First-principles data

With r²SCAN, we obtain for the (10-10) surface of BeO (P63mc) an E_surf of 1.86 J/m^2. Calculations on YHF (P4/nmm) (spin-orbit: if heavy) with r²SCAN yield a r2SCAN resistivity of a square wire of width 8 nm at 300 K, including any spin-orbit correction of 32.4 μΩ·cm. With HSE06, we obtain for CaGeN₂ (I-42d) a calculated band-gap energy of 4.00 eV. With r2SCAN+rVV10, we obtain for SnAs₂Te₄ (R-3m) (remark: with spin-orbit coupling) a formation energy ΔEcp relative to the most competing phases of 31 meV atom⁻¹. Calculations on the (11-23) surface of LaY3Rh3PtSbTe3 (R3m) with r2SCAN+rVV10 (remark: may be polar) yield an E_surf of 1.23 J/m^2. Calculations on SbOF₂ (C2/c) with r2SCAN+rVV10 yield a volumetric mass density of 4.50 g/cm³, a formation energy ΔEcp relative to the most competing phases of 260 meV atom⁻¹, an E_coh of 3.76 eV atom⁻¹ and a density of states at the Fermi level of 0.11 per eV per atom. Calculations on intermetallic MgPtBi (F-43m) with r2SCAN+rVV10 yield a net spin moment of 0.00 μB per atom. Calculations on ordered Rb₀.₇₅K₀.₂₅GaO₂ (P2₁2₁2₁) with r2SCAN+rVV10 yield a net spin moment of 0.00 μB per atom. With HSE06, we obtain for CdGa₃SnP₅ (cadmium gallium tin phosphide) (P1) a calculated band-gap energy of 1.99 eV. Calculations on Mg3NiSi2O8 (R-3m) with r2SCAN+U yield an E_form of -2.85 eV atom⁻¹. With r2SCAN+U with independent particles and r2SCAN+U's gap, at long wavelengths, we obtain for ordered CaLaTa₀.₅Nb₀.₅VO₆ (Pc) (gap: own, wavelength: 589, thickness: 30) a static refractive index in the independent-particle approximation of 2.55 and a static birefringence Δn (IPA) of 0.024. Calculations on Ba₁₂CoHf₁₀NbO₃₆ (R3m) (no spin) with r2SCAN+rVV10 yield a volumetric mass density of 7.99 g/cm³ and an E_coh of 7.02 eV atom⁻¹. With G0W0@r2SCAN, we obtain for Lu₃ZrN₄ (lutetium zirconium nitride) (Pm-3m) an excited-electron lifetime at 2 eV from one-shot GW of 5.6 fs, a λ_IMFP of electrons at an energy of 2 eV (G0W0) of 3.8 nm and a λ_IMFP of electrons at an energy of 5 eV (G0W0) of 1.4 nm. Calculations on InTi2O5 (C2/m) with revTPSS yield a net spin moment of 0.00 μB per atom. Calculations on Ho₅Si₃C (P6₃/mcm) with r²SCAN yield an E_form of -0.74 eV atom⁻¹. Calculations on the (100) surface of TiFe4Co4ZnGa2 (I-4m2) with r²SCAN yield an E_surf of 1.97 J/m^2. With r²SCAN, we obtain for the (10-12) surface of TaC (P63/mmc) an E_surf of 2.36 J/m^2. In experiments on TaC (phase not stated), the mean surface energy is 1.29 J/m² (1373 K). With HSE06, we obtain for SiSe₂ (I-42d) a calculated smallest direct gap of 3.33 eV. With r2SCAN+rVV10, we obtain for CaGe(BF₄)Cl₃ (R-3) an E_form of -2.56 eV atom⁻¹. Calculations on KSnSb (potassium tin antimonide) (R-3m) with HSE06 yield a calculated smallest direct gap of 0.74 eV. With HSE06 with spin-orbit coupling where it matters, at 300 K, we obtain for Al₂BiP (aluminum bismuth phosphide) (I-42d) a hole density-of-states effective mass (HSE06) of 0.51 m₀. With r²SCAN, we obtain for the (110) surface of Tl3VSe4 (I-43m) an E_surf of 0.14 J/m^2. With r²SCAN, we obtain for the (100) surface of YW4C4 (I4/m) a vacuum work function of 3.38 eV. Calculations on rhombohedral GeSe with HSE06 yield a calculated smallest direct gap of 0.76 eV and a volumetric mass density of 5.39 g/cm³. Experiment gives GeSe (orthorhombic layered, Pnma) a smallest direct gap of 1.21 eV (300 K, photoreflectance). Experiment gives GeSe (orthorhombic, Pnma) a density of 5.6 g/cm³ (298 K). With time-dependent r2SCAN, we obtain for LuWC₂ (lutetium tungsten carbide) (R-3m) a main EELS peak energy (TDDFT) of 23.0 eV. Calculations on a (210)-oriented half-Heusler ScNiSb surface (no spin) with r²SCAN yield an E_surf of 1.62 J/m^2. With PBEsol, with the gap widened to HSE06's, we obtain for Mg3HgTe4 (I-42m) (carriers: electrons) an electronic part of the relative permittivity after widening the bandgap to that of HSE06 of 6.2 and a static permittivity εs (HSE06-corrected band gap) of 9.8. Calculations on θ-AlF₃ with r²SCAN yield a net spin moment of 0.00 μB per atom. With r²SCAN, we obtain for Hf₃Ti₂B₈N (P-6m2) a r2SCAN resistivity of a square wire of width 8 nm at 300 K of 25.6 μΩ·cm. Calculations on PbAl₂O₄ (lead aluminum oxide) (P2₁) with r²SCAN yield an E_form of -2.69 eV atom⁻¹. Calculations on Cs3AlO3 (C2/m) with HSE06 yield a calculated smallest direct gap of 4.30 eV. With r2SCAN+D4, we obtain for ordered Ga₀.₇₅Al₀.₂₅Te₀.₂₅Se₀.₇₅ (P3m1) an E_form of -0.63 eV atom⁻¹.